First-principles data

- Ag2ZnGeTe4 (space group I-4), temperature: 300: DFT (r2SCAN) lattice thermal conductivity along c at 300 K by the Boltzmann equation in r2SCAN 1.47 W/(m K)
- Cs2ZnAlAs2I (space group I-4m2, No. 119), temperature: 300: DFT (r2SCAN) lattice thermal conductivity along c at 300 K by the Boltzmann equation in r2SCAN 0.67 W/(m K)
- Cu3VSe4 (space group P-43m), temperature: 300, grain: 50: r²SCAN+rVV10 lattice thermal conductivity along c at 300 K by the Boltzmann equation in r2SCAN 7.74 W/(m K), share of the lattice thermal conductivity in r2SCAN with dispersion forces at 300 K that is left in grains of 50 nm 35 %; vs observed: thermal conductivity 7.07 W/(m K) (polycrystal, 99% dense, 323 K, less the electrons' part, laser flash with Dulong-Petit heat capacity)
- AgAsS2 (space group R-3), temperature: 300: r²SCAN+rVV10 lattice thermal conductivity along c at 300 K by the Boltzmann equation in r2SCAN 0.58 W/(m K)
- calcium nickel cobalt oxide (CaNiCo2O6) (space group C2/m, No. 12), temperature: 300: r²SCAN+rVV10 lattice thermal conductivity along c at 300 K by the Boltzmann equation in r2SCAN 10.65 W/(m K)
- osmium boride (OsB4) (space group P4_2/nmc, No. 137), temperature: 300: DFT (r2SCAN) lattice thermal conductivity along c at 300 K by the Boltzmann equation in r2SCAN 73.65 W/(m K)
- rutile GeO2, temperature: 300, grain: 20: DFT (r2SCAN) lattice thermal conductivity along c at 300 K by the Boltzmann equation in r2SCAN 62.24 W/(m K); vs observed: GeO2 (P42/mnm): thermal conductivity 52.9 W/(m K) (film, 1100 nm, along c, 300 K, time-domain thermoreflectance)
- cesium indium arsenide (CsInAs4) (space group C2, No. 5), temperature: 300: r²SCAN+rVV10 lattice thermal conductivity along c at 300 K by the Boltzmann equation in r2SCAN 0.63 W/(m K)
- zinc-blende MgTe, temperature: 300: r²SCAN+rVV10 lattice thermal conductivity along c at 300 K by the Boltzmann equation in r2SCAN 15.37 W/(m K)
- PbGe4Si3 (space group I-42m), temperature: 300: r²SCAN+rVV10 lattice thermal conductivity along c at 300 K by the Boltzmann equation in r2SCAN 17.74 W/(m K)
- zinc-blende SnSi, temperature: 300: DFT (r2SCAN) lattice thermal conductivity along c at 300 K by the Boltzmann equation in r2SCAN 83.07 W/(m K)
- CuHg2GaS4 (space group I-42m), temperature: 300: DFT (r2SCAN) lattice thermal conductivity along c at 300 K by the Boltzmann equation in r2SCAN 0.66 W/(m K)
- AuS (space group C2/m), temperature: 300: r²SCAN+rVV10 lattice thermal conductivity along c at 300 K by the Boltzmann equation in r2SCAN 10.37 W/(m K)
- AgCuInGaTe4 (space group I-4, No. 82), temperature: 300: r²SCAN+rVV10 lattice thermal conductivity along c at 300 K by the Boltzmann equation in r2SCAN 3.22 W/(m K)
- orthorhombic ZnGeN2 (space group Pna2_1, No. 33), temperature: 300: DFT (r2SCAN) lattice thermal conductivity along c at 300 K by the Boltzmann equation in r2SCAN 65.15 W/(m K), rise in the lattice thermal conductivity in r2SCAN at 300 K with one isotope of each element 8.0 %
- YP3N6 (space group Fdd2, No. 43), temperature: 300: DFT (r2SCAN) lattice thermal conductivity along c at 300 K by the Boltzmann equation in r2SCAN 8.74 W/(m K)